DFT results

* A15 V3Ir in Pm-3n: r²SCAN+SOC volume 13.4 Å³/atom [experimental value: volume 13.70 Å³/atom (diffraction)]
* Ge2BiGaTe5 in Cm: HSE06 volume 31.7 Å³/atom